DFT results

At the PET-OMAD-S (machine-learned potential) level, rhombohedral C8MoSi7 in R3m, no. 160 (pressurized to 4 GPa) shows a volume of 10.4 Å³/atom.
At the PBE+D3(BJ) level, AgIn2Sn2 in I4mm (-0.75% biaxial strain in the (001) plane) shows a volume of 24.6 Å³/atom.
At the GGA-PBE level, monoclinic Al3InO6 in Pm, no. 6 shows a volume of 11.1 Å³/atom.
At the SevenNet-0 (machine-learned potential) level, HfSi5C4Ge2 in P3m1 shows a volume of 14.2 Å³/atom.
At the PET-OMat-S (machine-learned potential) level, cubic Br3Ce3Ga in Pm-3m, no. 221 shows a volume of 31.7 Å³/atom. Experimentally, it has a volume of 30.92 Å³/atom (293 K, diffraction).
At the GGA-PBE level, orthorhombic Co3Mo3Ta2 in Amm2, no. 38 shows a volume of 14.6 Å³/atom.
At the PET-OMat-S (machine-learned potential) level, trigonal CSi in P3m1, no. 156 shows a volume of 10.5 Å³/atom. In the lab, CSi (R3m) shows a volume of 10.33 Å³/atom (diffraction).
At the MACE-MPA-0 (machine-learned potential) level, trigonal AuCu3In4 in P3m1, no. 156 shows a volume of 19.8 Å³/atom.
According to GGA-PBE, HTaO3 in R3c has a volume of 9.1 Å³/atom.
According to GGA-PBEsol, tetragonal HfO4V in P-421m, no. 113 ((001) biaxial strain, ε = +2%) has a volume of 11.4 Å³/atom.
According to PET-OMat-S (machine-learned potential), orthorhombic NPSr2Tl2 in Pmmm, no. 47 has a volume of 29.3 Å³/atom.
According to GGA-PBEsol, monoclinic Al6As2PSb3 in Cm, no. 8 has a volume of 25.6 Å³/atom.